r2SCAN run on HfVS2Se2, freestanding sheet finished: lattice constant a = 3.539 Å, lattice constant b = 6.112 Å, mean distance to the nearest neighbour = 2.480 Å, height between the outermost atoms = 3.255 Å, mean distance from Se to its 3 nearest neighbours = 2.610 Å
r2SCAN run on rhombohedral ordered Zr0.5Ti0.5PtSi (R3m) finished: lattice constant a = 4.228 Å, lattice constant c = 20.84 Å, density = 9.038 g/cm³, mean distance to the nearest neighbour = 2.540 Å, shortest distance between two atoms = 2.499 Å
HSE06 run on tetragonal CaRuO4 (I4_1/amd), iridium substituting for ruthenium (Ir_Ru), 1 out of 8 finished: lattice constant a = 7.386 Å, lattice constant c = 6.543 Å, mean distance from the doped site to its 4 nearest neighbours = 1.785 Å, change in volume per atom = 0.111 %
r2SCAN run on rhombohedral SrPdBi2O6 (R3) finished: lattice constant a = 5.917 Å, lattice constant c = 14.81 Å
r2SCAN run on trigonal SrInAlGe2 (P3m1), tin substituting for aluminum (Sn_Al), 1 out of 9 finished: lattice constant a = 4.401 Å, lattice constant c = 7.529 Å, mean distance from the doped site to its 4 nearest neighbours = 2.797 Å, change in volume per atom = 0.938 %
r2SCAN run on tetragonal Hf2Si (I4/mcm), sodium substituting for hafnium (Na_Hf), 1 out of 16 finished: lattice constant a = 6.566 Å, lattice constant c = 5.188 Å, mean distance from the doped site to its 15 nearest neighbours = 3.203 Å, change in volume per atom = 0.961 %
r2SCAN run on tetragonal Mg2ZrRh (I4/mmm) finished: lattice constant a = 4.332 Å, lattice constant c = 16.60 Å, density = 5.176 g/cm³, mean distance to the nearest neighbour = 2.831 Å, shortest distance between two atoms = 2.737 Å
r2SCAN run on TaNbSn (I4mm) finished: lattice constant a = 3.546 Å, lattice constant c = 9.091 Å, density = 11.41 g/cm³, mean distance to the nearest neighbour = 2.898 Å, shortest distance between two atoms = 2.866 Å
r²SCAN+D3(BJ) run on h-GaTe finished: lattice constant a = 4.068 Å, lattice constant c = 17.01 Å [expt.: a = 4.06, c = 16.96 Å (GaS type)]
r²SCAN+D3(BJ) run on trigonal Sn2GeS2Se4 (P3m1), gallium substituting for tin (Ga_Sn) (next to 3 S and 3 Se), 1 out of 8 finished: lattice constant a = 3.663 Å, lattice constant c = 18.46 Å, mean distance from the doped site to its 6 nearest neighbours = 2.558 Å, change in volume per atom = -1.320 %
HSE06 run on tetragonal Rb2TeBr4I2 (I4/m), selenium substituting for bromine (Se_Br), 1 out of 20 finished: lattice constant a = 8.010 Å, mean distance from the doped site to its nearest neighbour = 2.579 Å, change in volume per atom = 0.128 %
PBEsol run on Zr2FePt9 (P4/mmm) (remark: not the ground state) finished: lattice constant a = 3.962 Å, lattice constant c = 11.81 Å
r2SCAN run on tetragonal Sc5Pt4Ga (P4/mmm) finished: lattice constant a = 3.305 Å, lattice constant c = 16.43 Å, density = 9.944 g/cm³, mean distance to the nearest neighbour = 2.833 Å, shortest distance between two atoms = 2.800 Å
r2SCAN run on monoclinic SrN (C2/m) finished: lattice constant a = 13.58 Å, lattice constant b = 3.768 Å, lattice constant c = 6.730 Å, density = 3.933 g/cm³, mean distance to the nearest neighbour = 2.229 Å, β of the conventional cell = 94.82 ° [expt.: a = 13.46, b = 3.81, c = 6.723 Å (diffraction, on the paper's own axes)]
PBEsol run on orthorhombic ordered FeGa0.25Al0.75 (Pmmm) finished: lattice constant a = 2.853 Å, lattice constant b = 4.020 Å, lattice constant c = 8.045 Å
PBEsol run on monoclinic GdS2 (P2_1/c), arsenic substituting for sulfur (As_S) (next to 5 Gd), 1 out of 16 finished: lattice constant a = 7.902 Å, lattice constant b = 3.893 Å, lattice constant c = 7.767 Å, mean distance from the doped site to its 5 nearest neighbours = 2.881 Å, change in volume per atom = 0.879 %
HSE06 run on Te2Se, sheet finished: lattice constant a = 4.060 Å, height between the outermost atoms = 3.395 Å
PBEsol run on tetragonal GdCuOSe (P4/nmm) finished: lattice constant a = 3.876 Å, lattice constant c = 8.569 Å [expt.: a = 3.921 Å]
r2SCAN run on CaMgSn6 (P4/mmm), Y substituting for Ca, 1 in 4 finished: lattice constant a = 4.720 Å, lattice constant c = 9.332 Å, mean distance from the doped site to its 12 nearest neighbours = 3.335 Å, change in volume per atom = -0.381 %
r2SCAN run on rhombohedral SrCuBi (R3m), nickel substituting for copper (Ni_Cu) (7-fold site), 1 out of 8 finished: lattice constant a = 4.590 Å, lattice constant c = 28.01 Å, mean distance from the doped site to its 7 nearest neighbours = 2.917 Å, change in volume per atom = -0.390 %
r2SCAN run on trigonal LuPdSn (P31m), scandium substituting for lutetium (Sc_Lu), 1 out of 9 finished: lattice constant a = 7.478 Å, lattice constant c = 3.837 Å, mean distance from the doped site to its 11 nearest neighbours = 3.083 Å, change in volume per atom = -0.802 %
HSE06 run on ZrW2O8 (Pmn21), Cl substituting for O (site 4 of 6), 1 in 32 finished: lattice constant a = 5.917 Å, lattice constant b = 7.340 Å, lattice constant c = 9.216 Å, mean distance from the doped site to its nearest neighbour = 2.348 Å, change in volume per atom = 0.613 %
r2SCAN run on trigonal Ba2Ag (P31m) finished: lattice constant a = 9.134 Å, lattice constant c = 5.275 Å
r2SCAN run on Rb2ZnPo2 (Ibam), B substituting for Zn, 1 in 6 finished: lattice constant a = 7.691 Å, lattice constant b = 14.91 Å, lattice constant c = 7.230 Å, mean distance from the doped site to its 4 nearest neighbours = 2.606 Å, change in volume per atom = -1.137 %